{"formula": "monoclinic Sc3InGa2N6", "sg": "Cm", "xc": "MACE-MPA-0 (machine-learned potential)", "Hill-averaged shear modulus G_H [GPa]": 104.0, "polycrystalline Young's modulus (Hill) [GPa]": 264.8, "Hill-averaged Poisson ratio": 0.273, "polycrystalline longitudinal sound velocity [km/s]": 7.509, "transverse elastic wave velocity in the polycrystal [km/s]": 4.194, "Debye temperature (elastic) [K]": 623.5}
{"formula": "tetragonal Nb8VRu4Sn", "sg": "I4/mcm", "xc": "PBE", "unit-cell parameter a [Å]": 13.49, "c [Å]": 5.290}
{"formula": "alpha-cristobalite germanium dioxide", "sg": "P41212", "case": "biaxial ε_∥ = +1%, (001) plane", "xc": "PBE", "unit-cell parameter a [Å]": 5.129, "c [Å]": 7.275, "density [g/cm³]": 3.631, "mean nearest-neighbour (NN) spacing [Å]": 1.779, "minimum distance from Ge to its nearest neighbors [Å]": 1.779, "distance from Ge to its farthest first-shell neighbor [Å]": 1.784, "lab value": "unstrained GeO2 (α): density 6.239 g/cm³; unstrained GeO2 (α-cristobalite type, P41212): a = 4.99, c = 7.06 Å"}
{"formula": "MoSTe", "sg": "R3m", "case": "+1% uniaxial strain along [1-100]", "xc": "r2SCAN+D3(BJ)", "lowest ω_opt(Γ) (< 0 if imaginary) [cm⁻¹]": 164.6}
{"formula": "Re2S2SeTe", "sg": "P3m1", "xc": "PBE+D3(BJ)", "average volume per atom [Å^3/atom]": 18.8}
{"formula": "monoclinic CdHg5Te6", "sg": "Pm", "xc": "PET-OMat-S (machine-learned potential)", "Hill-averaged shear modulus G_H [GPa]": 15.78, "polycrystalline Young's modulus (Hill) [GPa]": 41.02, "Hill-averaged Poisson ratio": 0.300, "polycrystalline longitudinal sound velocity [km/s]": 2.798, "transverse elastic wave velocity in the polycrystal [km/s]": 1.497, "Debye temperature (elastic) [K]": 149.4}
{"formula": "cubic zirconium nitride", "xc": "PBEsol", "density of states N(E) averaged over approximately E_F ± 0.4 eV [states/eV per atom]": 0.309, "energy relative to the NiAs-type phase [meV per atom]": -372.9}
{"formula": "orthorhombic ordered Hf0.5Zr0.5WMo", "sg": "Imm2", "xc": "TPSS", "remark": "doubtful: it includes the strain energy of another functional's geometry", "formation enthalpy [eV/atom]": -0.13}
{"formula": "monoclinic PdNi3Si4", "sg": "Pm", "xc": "LDA", "average volume per atom [Å^3/atom]": 12.3}
{"formula": "hexagonal TiNbAlC", "sg": "P63mc", "xc": "optB88-vdW", "average volume per atom [Å^3/atom]": 14.3}
{"formula": "cubic Rb3Bi", "sg": "Fm-3m", "case": "+1.6% uniaxial strain along [110], other dimensions held", "xc": "PBEsol", "remark": "doubtful: the gap is so narrow that the bands may be crossed or inverted", "calculated E_g [eV]": 0.04}
{"formula": "Ti2TaNbAl12", "sg": "Pmmm", "xc": "PBEsol", "density of states N(E) averaged over approximately E_F ± 0.4 eV [states/eV per atom]": 0.307}
{"formula": "Ba2ZrTiO6", "sg": "P4mm", "case": "-2% biaxial strain in the (001) plane", "xc": "PBE", "unit-cell parameter a [Å]": 5.694, "c [Å]": 4.336, "density [g/cm³]": 6.021, "mean nearest-neighbour (NN) spacing [Å]": 2.134, "minimum distance from O to its nearest neighbors [Å]": 1.803, "distance from O to its farthest first-shell neighbor [Å]": 2.236}
{"formula": "monoclinic ordered In0.8Al0.2N", "sg": "C2/m", "case": "biaxial ε_∥ = +1%, (001) plane", "xc": "PBEsol", "elastic strain energy [meV per atom]": 2.365, "mean in-plane stress σ_∥ (positive = tensile) [GPa]": 3.341}
{"formula": "monoclinic ordered Sn0.25Ge0.125Si0.625", "sg": "Cm", "xc": "GFN1-xTB (tight binding)", "Hill-averaged shear modulus G_H [GPa]": 30.65, "polycrystalline Young's modulus (Hill) [GPa]": 77.06, "Hill-averaged Poisson ratio": 0.257, "empirical Vickers hardness estimate [GPa]": 4.628, "polycrystalline longitudinal sound velocity [km/s]": 4.937, "transverse elastic wave velocity in the polycrystal [km/s]": 2.823}
{"formula": "hexagonal ordered Mo0.5W0.5PI", "sg": "P-6m2", "case": "under 3 GPa", "xc": "PBE+D3(BJ)", "unit-cell parameter a [Å]": 3.317, "c [Å]": 12.08, "density [g/cm³]": 8.588, "mean nearest-neighbour (NN) spacing [Å]": 2.602, "minimum distance from W to its nearest neighbors [Å]": 2.433, "distance from W to its farthest first-shell neighbor [Å]": 2.433}
{"formula": "WAl5", "sg": "P6322", "xc": "r2SCAN", "density of states N(E) averaged over approximately E_F ± 0.4 eV [states/eV per atom]": 0.160, "Hill-averaged shear modulus G_H [GPa]": 112.2, "polycrystalline Young's modulus (Hill) [GPa]": 265.6, "elastic modulus C11 [GPa]": 274.5, "elastic modulus C12 [GPa]": 71.48, "elastic modulus C13 [GPa]": 63.32}
{"formula": "monoclinic ordered MoSe0.25Te1.75", "sg": "Pm", "xc": "rVV10", "average volume per atom [Å^3/atom]": 26.0}
{"formula": "NbWS4", "case": "ultrathin sheet, +1.5% in-plane biaxial strain", "xc": "PET-OMat-S (machine-learned potential)", "lowest ω_opt(Γ) (< 0 if imaginary) [cm⁻¹]": 125.9}
{"formula": "RbPbI2Br", "sg": "Pmmm", "case": "at 1.5 GPa, started as P21/m", "xc": "PET-OMat-S (machine-learned potential)", "average volume per atom [Å^3/atom]": 42.4}
{"formula": "TiBr2", "case": "sheet, -1.2% uniaxial strain along a shortest lattice vector", "xc": "r2SCAN", "E_vac − E_CBM [eV]": 4.21}
{"formula": "rhombohedral Al2NP", "sg": "R3m", "case": "+1.6% uniaxial deformation along [1-100], cell otherwise fixed", "xc": "r2SCAN", "lowest ω_opt(Γ) (< 0 if imaginary) [cm⁻¹]": 162.1}
{"formula": "trigonal ordered Ga0.5Al0.5N", "sg": "P3m1", "case": "+3.6% biaxial (0001) strain at constant perpendicular cell length", "xc": "PBE+D4", "calculated E_g [eV]": 1.94}
{"formula": "Na2ZnHfO4", "sg": "C2/m", "xc": "SevenNet-l3i5+D3(BJ) (machine-learned potential)", "lowest ω_opt(Γ) (< 0 if imaginary) [cm⁻¹]": 103.4}
{"formula": "orthorhombic NbZrTi2Si4", "sg": "Pmmm", "case": "ε_[001] = +1.6%, uniaxial", "xc": "PBE", "calculated E_g [eV]": 0.00}
{"formula": "LiC", "sg": "Immm", "case": "-2% biaxial strain in the (001) plane", "xc": "PBE", "remark": "without LO-TO splitting", "highest-frequency Γ mode without LO–TO splitting [cm⁻¹]": 1898, "lab value": "unstrained LiC (Immm): highest zone-centre phonon 1872 cm⁻¹ (powder, Raman at room temperature)"}
{"formula": "Ta2O5", "sg": "Cmmm", "case": "+3% uniaxial strain along [001]", "xc": "HSE06@PBE", "calculated E_g [eV]": 3.83, "lab value": "unstrained Ta2O5 (phase not stated): band gap 4.2 eV (300 K)"}
{"formula": "tetragonal CSiO4", "sg": "I-4", "xc": "PBEsol", "orientationally averaged effective hole mass (harmonic average) [m₀]": 3.567}
{"formula": "cubic ordered BaHf0.5Zr0.5O3", "sg": "Fm-3m", "case": "biaxial ε_∥ = +0.5%, (001) plane", "xc": "PBEsol", "average volume per atom [Å^3/atom]": 14.6}
{"formula": "orthorhombic ordered MnGa0.5Al0.5", "sg": "Pmmm", "case": "ISPIN = 1", "xc": "r2SCAN", "density of states N(E) averaged over approximately E_F ± 0.4 eV [states/eV per atom]": 1.775}
{"formula": "orthorhombic TiWO5", "sg": "Amm2", "case": "ε_[010] = -0.8%, uniaxial", "xc": "LDA", "distance from W to its farthest first-shell neighbor [Å]": 2.002, "⟨ε_⊥⟩ [%]": 0.247}
{"formula": "monoclinic Ti2ZrMoC4", "sg": "C2/m", "case": "-1.5% biaxial (001) strain at constant perpendicular cell length", "xc": "rSCAN", "density of states N(E) averaged over approximately E_F ± 0.2 eV [states/eV per atom]": 0.320}